compound & symmetry & case & measured & method & remark & computed min. direct gap [eV] \\
\hline
ilmenite-type manganese metagermanate & - & - & - & GGA-PBE & - & 1.371 \\
InGa5N6 & P31m & - & - & HSE06@PBE & - & 2.596 \\
CsCl-type CsAu & Pm-3m & at 6 GPa & - & B3LYP & - & 1.598 \\
GaCl₂ (digallium tetrachloride) & Pnna & +1.5% biaxial strain in the (001) plane & - & GGA-PBEsol & - & 3.509 \\
γ-gallium monoselenide & - & -2% biaxial strain in the (0001) plane & unstrained GaSe (R3m): band gap 2.0 eV & PBE0@PBE & doubtful: the step to a band edge, which was taken from another method's bands, may not hold here & 2.597 \\
KLaSiS4 & P21/m & -1% uniaxial strain along [100] & - & GGA-PBEsol & - & 2.558 \\
ordered Hf₀.₂₅Zr₀.₇₅O₂ & P-42m & -1% biaxial strain in the (110) plane & - & GGA-PBE & - & 4.264 \\
ordered Sn₀.₅Ge₀.₅O₂ & Cmmm & +1.8% shear strain between [001] and [010] & - & GW (G0W0 from PBE) & - & 2.640 \\